Simulation summary

crystal & symmetry & method & calculated maximum gap around the Fermi energy [eV] & calculated gap between the highest occupied and lowest unoccupied levels [eV] & expt. \\
\hline
Cd$_{2}$InGa$_{3}$O$_{8}$ & R$\bar{3}$m, no. 166 & DFT (LDA) & 1.282 & 1.282 & - \\
scheelite-type YAsO$_{4}$ & - & HSE06@PBE & 6.038 & 6.038 & - \\
hexagonal LiO & - & HSE06@PBE & 4.344 & 4.344 & optical gap 3.0 eV (powder, 295 K, UV/Vis diffuse reflectance) \\
Ge2Si3 & Imm2 & HSEsol & 0.881 & 0.881 & - \\